Computed values

Crystal, Space group, measured, Theory, Remark, Result
monoclinic SrIrSb, C2/m, -, r2SCAN+rVV10, -, minimum Ir–Sb interatomic distance 2.57 Å; minimum Sr–Ir interatomic distance 3.07 Å
cubic PdInSb, F-43m, -, DFT (r2SCAN), -, calculated Eg (with SOC) 0.00 eV
monoclinic Y5GeS5, C2/m, -, DFT (r2SCAN), "metallic, and in good metals electrons carry most of the heat", B/G ratio 1.50; longitudinal sound velocity 5.71 km/s; shear-wave speed cs 3.39 km/s; average sound velocity 3.76 km/s; Debye temperature θD 388 K; minimum lattice thermal conductivity κ_min 0.84 W/mK
orthorhombic YSc2Rh, Immm, -, DFT (r2SCAN), -, optical absorption per unit volume of a small spherical particle in water between 400 and 700 nm 21 μm²/μm³; optical absorption per unit volume of a small spherical particle in water between 700 and 1350 nm 6.7 μm²/μm³
orthorhombic AgBiPtS3, P212121, -, r2SCAN shifted to the HSE06 gap, -, calculated absorption onset energy minus bandgap 0.10 eV; direct absorption edge (α = 10 μm⁻¹) 2.01 eV; 589 nm absorption coefficient due to k-conserving transitions 21 per μm; theoretical maximum power conversion efficiency of a 0.5 μm thick solar cell from direct absorption 28.3 %
AuZn2Sn, Cm, -, DFT (r2SCAN), -, hyperbolic bandwidth 0.00 eV; mean imaginary part of the interband dielectric function from 800 to 2500 nm 51
orthorhombic In3Sb, Pmmm, -, r2SCAN+rVV10, -, "lightness (L*) 94; CIELAB red-green coordinate a* -1; CIELAB b* (+ yellow, − blue) 1; chroma in the CIE L*a*b* colour space 1"
SrCu2As2, P4/nmm, "SrCu2As2 (ThCr2Si2-type tetragonal, I4/mmm): Debye temperature = 274 K (single crystal, calorimetric, low-temperature heat capacity)", DFT (r2SCAN), "metallic, and in good metals electrons carry most of the heat", B/G ratio 2.14; longitudinal sound velocity 4.54 km/s; shear-wave speed cs 2.44 km/s; average sound velocity 2.72 km/s; Debye temperature θD 306 K; minimum lattice thermal conductivity κ_min 0.75 W/mK
MgPdAu6, P-6m2, -, DFT (r2SCAN), -, first-neighbor distance r(Au–Au) 2.86 Å; minimum Mg–Au interatomic distance 2.89 Å; minimum Pd–Au interatomic distance 2.89 Å
monoclinic Ca3NiZn3, C2/m, -, DFT (r2SCAN), -, average net Bader charge per Ca atom 1.31 e; average net Bader charge per Ni atom -1.02 e; average net Bader charge per Zn atom -0.97 e
Ba2SrYO4, P2/m, -, DFT (r2SCAN), -, ε2 at 0.5 eV excluding the intraband (Drude) term 3.1; ε2 at 0.75 eV excluding the intraband (Drude) term 0.73; ε2 at 1 eV excluding the intraband (Drude) term 1.2; ε2 at 1.25 eV excluding the intraband (Drude) term 0.40; ε2 at 1.5 eV excluding the intraband (Drude) term 0.67; ε2 at 2 eV excluding the intraband (Drude) term 0.58
hexagonal CoAl6Ge2, P-62m, -, DFT (r2SCAN), -, optical absorption per unit volume of a small spherical particle in water between 400 and 700 nm 6.4 μm²/μm³; optical absorption per unit volume of a small spherical particle in water between 700 and 1350 nm 3.1 μm²/μm³
hexagonal CeHSe, P63/mmc, -, DFT (r2SCAN), -, V/N 19.0 Å³ per atom
monoclinic Ba4PI2Br, P2/m, -, r2SCAN+rVV10, -, V/N 38.6 Å³ per atom
rhombohedral Sc4Ir2Pd, R-3m, -, DFT (r2SCAN), -, "lightness (L*) 77; CIELAB red-green coordinate a* -3; CIELAB b* (+ yellow, − blue) 10; chroma in the CIE L*a*b* colour space 10"
rhombohedral Sc4CoNi2Rh, R-3m, -, DFT (r2SCAN), -, bulk modulus B 110 GPa
tetragonal TiTaIrPt, I-4m2, -, DFT (r2SCAN), -, Ti 3d projected DOS at the Fermi level (states/eV per Ti atom) 1.34; Ta 5d projected DOS at the Fermi level (states/eV per Ta atom) 0.93; Ir 5d projected DOS at the Fermi level (states/eV per Ir atom) 0.33; Pt 5d projected DOS at the Fermi level (states/eV per Pt atom) 0.19
monoclinic Pr3Si2S8I, C2/c, -, DFT (r2SCAN), -, bulk modulus B 52 GPa
orthorhombic Tb2ReC2, Pnma, -, DFT (r2SCAN), -, Fermi-level density of states 0.37 per eV per atom
monoclinic C10H10N2, P21, -, r2SCAN+rVV10, -, electron effective mass 17.00 m_0
Sr2Ag4Ga3Ge, P-4m2, -, DFT (r2SCAN), -, Re εr at 633 nm wavelength -14; imaginary part of the dielectric constant at a wavelength of 633 nm 13
rhombohedral Pd2GaAl4, R-3m, -, DFT (r2SCAN), -, reflectivity (450 nm) 56 %; reflectivity (550 nm) 56 %; reflectivity (633 nm) 71 %; reflectivity (650 nm) 73 %
orthorhombic Pd3PtB, Immm, -, DFT (r2SCAN), -, optical absorption per unit volume of a small spherical particle in water between 400 and 700 nm 21 μm²/μm³; optical absorption per unit volume of a small spherical particle in water between 700 and 1350 nm 4.6 μm²/μm³
tetragonal Au2SiTe4, I-42m, -, r2SCAN+rVV10, -, Re εr at 633 nm wavelength 3.3; imaginary part of the dielectric constant at a wavelength of 633 nm 4.8
orthorhombic Y2Zn3Ga, Pmm2, -, DFT (r2SCAN), -, Ga 4p electron count per atom (filled states) 2.9; occupied Ga 4p band centre relative to EF -2.26 eV
monoclinic HgAs2, C2/m, -, r2SCAN+rVV10, -, ħω_p 2.43 eV; rms Fermi velocity ⟨v_F²⟩^(1/2) 7.35 ×10⁵ m/s; ρλ 65.6 ×10⁻¹⁶ Ω m²; minimum unscreened plasma frequency 1.86 eV; maximum Drude plasma frequency 3.25 eV; ρλ product along the best axis 39.4 ×10⁻¹⁶ Ω m²
tetragonal TiNiPt6, P4/mmm, -, DFT (r2SCAN), -, ΔEf -0.53 eV per atom
RbBa2BiO5, Immm, -, DFT (r2SCAN), -, avg. Bader vol. (Rb) 27.0 Å³; avg. Bader vol. (Ba) 25.1 Å³; avg. Bader vol. (Bi) 12.7 Å³; avg. Bader vol. (O) 16.4 Å³
CsCdGaF6, Imma, -, DFT (r2SCAN), -, avg. Bader vol. (Cs) 38.2 Å³; avg. Bader vol. (Cd) 14.5 Å³; avg. Bader vol. (Ga) 6.3 Å³; avg. Bader vol. (F) 15.2 Å³
Ti5Fe4Ni, P4/mmm, -, DFT (r2SCAN), -, minimum Ti–Fe interatomic distance 2.53 Å; minimum Ti–Ni interatomic distance 2.60 Å
triclinic TcCl4F, P-1, -, r2SCAN+rVV10, -, Tc 4d electron count per atom (filled states) 4.9; occupied Tc 4d band centre relative to EF -3.66 eV; Cl 3p electron count per atom (filled states) 5.2; occupied Cl 3p band centre relative to EF -2.59 eV; F 2p electron count per atom (filled states) 5.6; occupied F 2p band centre relative to EF -4.85 eV
orthorhombic YPdPtAg, Pmmm, -, DFT (r2SCAN), -, calculated energy gap 0.00 eV